Computed values

formula; symmetry; method; volume [Å³ per atom]; lab value
AuNb(PO4)2; C2/m; r2SCAN meta-GGA; 16.1; -
pyrite-type nickel diphosphide; -; r2SCAN meta-GGA; 13.4; NiP2 (C2/c): volume 14.50 Å³/atom (diffraction)
SrTaO3; Pnma; r2SCAN meta-GGA; 13.1; -
BaNiTeO₆; P312, trigonal; r2SCAN+U; 14.3; -
Ruddlesden-Popper Sr₂HfO₄; I4/mmm, tetragonal; r2SCAN meta-GGA; 15.2; -
GdCuO₃; Pnma, orthorhombic; r2SCAN meta-GGA; 11.6; -
dititanium carbide; Fd3̄m, cubic; r2SCAN meta-GGA; 13.3; -
CsIn3F10; Pmma; r2SCAN meta-GGA; 15.4; -
Cs2LiScCl6; R-3m; r2SCAN+rVV10; 26.9; volume 27.66 Å³/atom (diffraction)
Ba3Hf2Se7; I4/mmm; r2SCAN+rVV10; 29.6; -
K₃AlO₃; C2/m, monoclinic; r2SCAN meta-GGA; 17.1; -
CuMoO₃F₂; P2₁/m, monoclinic; r2SCAN meta-GGA; 12.7; -
LiBaBS₃; P2₁/c, monoclinic; r2SCAN meta-GGA; 21.6; volume 21.44 Å³/atom (diffraction)
tetragonal Ruddlesden–Popper La-4310; -; r2SCAN+U; 12.2; La4Ni3O10 (Cmce): volume 12.16 Å³/atom (diffraction)
CaMg₂Sb₂; P3̄m1, trigonal; r2SCAN+rVV10; 28.1; volume 28.51 Å³/atom (diffraction)
Ga₃AsTe₂Se; Cm, monoclinic; r2SCAN+rVV10; 27.1; -
2H-silver indium oxide; -; r2SCAN meta-GGA; 14.8; AgInO2 (R-3m): volume 14.63 Å³/atom (diffraction)
caesium nickel fluoride; R3̄m, rhombohedral; r2SCAN+U; 16.2; CsNiF3 (P63/mmc): volume 17.60 Å³/atom (diffraction)
NdNiP; P6₃/mmc, hexagonal; r2SCAN meta-GGA; 18.3; -
SrGaPO; P63mc; r2SCAN meta-GGA; 19.6; -
KAlTe₂; I4/mcm, tetragonal; r2SCAN+rVV10; 31.7; -
Sr₂PrSbO₆; P2₁/c, monoclinic; r2SCAN meta-GGA; 15.0; -
cementite-type Pd₃P; -; r2SCAN meta-GGA; 14.7; volume 14.35 Å³/atom (diffraction)
Ba3Sc4O9; R-3; r2SCAN meta-GGA; 14.4; -
SrRu₃O₉; P2₁/m, monoclinic; r2SCAN meta-GGA; 12.2; -
Ba4GaTaO8; Cmmm; r2SCAN meta-GGA; 15.7; -
NiRuF₆; R3̄, rhombohedral; r2SCAN+U; 12.1; -
sodium hexathiohypodiphosphate; C2/m, monoclinic; r2SCAN meta-GGA; 22.7; -
Sr₃CoON₂; P4/mmm, tetragonal; r2SCAN meta-GGA; 18.1; -
Ce₂O₂S; P3̄m1, trigonal; r2SCAN meta-GGA; 19.0; -
CdSiN2; Pna21; r2SCAN meta-GGA; 11.8; -
ordered Mg₀.₇₅Zn₀.₂₅O; Pm3̄m, cubic; r2SCAN meta-GGA; 9.4; -